We ran GW (G₀W₀@PBE) on Ga3P2As in No. 156 and found that its theoretical smallest direct gap is 1.803 eV. We ran HSE06 on hexagonal diamond Si in P63/mmc and found that its theoretical smallest direct gap is 1.780 eV. As measured, Si (Fd-3m) has a smallest direct gap of 3.4 eV (298 K, at Γ). When SnCdO3 in No. 12 is calculated with PBE0@PBE, the theoretical smallest direct gap is 2.543 eV. In the lab, SnCdO3 (Pnma) shows an optical gap of 3.0 eV (at an unstated temperature). We ran PW91 on an atomically thin sheet of CdI2 (biaxially strained in plane by -2%) and found that its theoretical smallest direct gap is 2.599 eV.